Computed values

Formula, Space group, System, lab value, Theory, Remark, Result
ScCo2Sn intermetallic, #221, -, "ScCo2Sn (Fm-3m): ordered moment = 0.55 μB (for Co, magnetization at 5 K)", LDA, -, D(E) averaged from about 0.4 eV below to about 0.4 eV above EF 0.728 states/eV per atom; DOS spin polarization near EF 1.84 %; maximum local spin moment 0.439 μ_B
SrRhIrGe2 (strontium rhodium iridium germanide), #119, -, -, LDA, -, atomic volume 18 Å³/atom
RbVN2 (rubidium vanadium nitride), #227, -, -, r2SCAN, -, Voigt–Reuss–Hill shear modulus 42.03 GPa; E_VRH 112.3 GPa; elastic constant C11 149.1 GPa; elastic constant C12 97.20 GPa; elastic constant C44 58.10 GPa
Sr4Al5Ga intermetallic, #38, -, -, rMS-RPBEl, -, D(E) averaged from about 0.2 eV below to about 0.2 eV above EF 0.582 states/eV per atom
Al2Ga2S5Se, #5, -, -, HSE06, -, electron band mass 0.47 m₀
Ta3WTi2C6 (tantalum tungsten titanium carbide), #164, -0.5% uniaxial strain along [11-20], -, r2SCAN, -, average strain perpendicular to the loading direction 0.116 %
ZnVPO6, Cm, -, -, r2SCAN-L, -, formation energy from the elements -2.1 eV/atom
Ni8Zr5Ti3 intermetallic, #139, +0.75% shear strain between [100] and [001], -, PBEsol, -, D(E) averaged from about 0.4 eV below to about 0.4 eV above EF 1.138 states/eV per atom; strain energy 0.086 meV atom⁻¹; shear stress 0.248 GPa
CoPt12Ni3 intermetallic, #123, on the lattice of CoPt12Pd3, -, SOGGA, -, D(E) averaged from about 0.4 eV below to about 0.4 eV above EF 1.482 states/eV per atom; DOS spin polarization near EF -32.12 %; maximum local spin moment 2.045 μ_B
TiCo2Ge (titanium cobalt germanide), #131, -, -, PBEsol, -, D(E) averaged from about 0.4 eV below to about 0.4 eV above EF 0.922 states/eV per atom; DOS spin polarization near EF -0.86 %; ω_max(Γ) of the simulation cell 322.8 1/cm; maximum local spin moment 0.744 μ_B; E − E(Fm-3m ordering) 182.0 meV atom⁻¹
MnTiF6 (manganese titanium fluoride), #2, -2% biaxial strain in the (010) plane, -, PBEsol+DMFT, -, calculated E_gap 4.4 eV
BaIrPbO6 (barium iridium lead oxide), #149, -, -, LDA, -, magnetic moment per atom 0.0 μB/atom
BaPbAg2Te2F2, #99, -, -, PBEsol, -, reciprocal of the direction-averaged inverse hole effective mass 1.021 m₀
ZnPb3O4, Amm2, -, -, MACE-MPA-0 (machine-learned potential), -, formation energy from the elements -1.1 eV/atom
Ti2FePd9, P4/mmm, -, -, HSE06, -, D(E) averaged from about 0.4 eV below to about 0.4 eV above EF 0.220 states/eV per atom; DOS spin polarization near EF 1.18 %; maximum local spin moment 3.944 μ_B
ZnCdNbN3 (zinc cadmium niobium nitride), #8, -, -, SevenNet-0+D3(BJ) (machine-learned potential), without LO-TO splitting, highest optical phonon frequency at Γ 766 1/cm
AlN (aluminum nitride), -, +1.5% shear strain between [1-100] and [11-20], -, PBEsol, -, electron band mass 0.30 m₀
Ni4AuIn intermetallic, #12, at 5 GPa, -, CHGNet 0.3.0 (machine-learned potential), -, atomic volume 13 Å³/atom
Co3AgCu4 intermetallic, #25, on the lattice of Pt3AgCu4, -, PBEsol+DMFT, -, maximum long-time d-shell magnetic moment in the paramagnetic phase 1.397 μ_B; largest instantaneous d-electron local moment 1.780 μ_B; effective mass enhancement 4.164
Sr2NiH4, I4/mmm, -, -, HSE06, -, calculated E_gap 0.6 eV
HgAlGaSe2Te2, #5, -, -, SCAN, doubtful: it includes the strain energy of another functional's geometry, formation energy from the elements -0.5 eV/atom
Co4N (cobalt nitride), #221, +2.25% biaxial strain in the (001) plane, -, r2SCAN, -, calculated E_gap 0.0 eV
Y3ScGeBiTe2, #6, -, -, r2SCAN, -, D(E) averaged from about 0.2 eV below to about 0.2 eV above EF 0.308 states/eV per atom
LuPdAl, Pnma, -, -, r2SCAN, -, D(E) averaged from about 0.4 eV below to about 0.4 eV above EF 0.442 states/eV per atom
BaGeV2O8, #164, -, -, r2SCAN, doubtful, electron band mass 2.27 m₀
Sb2S7, #2, -2% biaxial strain in the (001) plane, -, r2SCAN+D3(BJ), -, atomic volume 26 Å³/atom
Pt7Mn4 intermetallic, #2, -, -, PET-OMat-S (machine-learned potential), not the ground state, bulk modulus B0 153 GPa
PtRh4, I4/m, -, -, HSE06, -, formation energy from the elements 0.0 eV/atom
Cs2LiVI6 (cesium lithium vanadium iodide), #164, "+3% uniaxial strain along [0001], other dimensions held", -, r2SCAN, -, magnetic moment per atom 0.2 μB/atom
MgCaSTe, #38, -, -, HSE06, -, calculated minimum direct band gap 2.028 eV
Ti8Fe6IrPt intermetallic, #139, -, -, r2SCAN, -, calculated E_gap 0.0 eV
Pd2Cd intermetallic, #12, -, -, r2SCAN+SOC, -, formation energy from the elements -0.4 eV/atom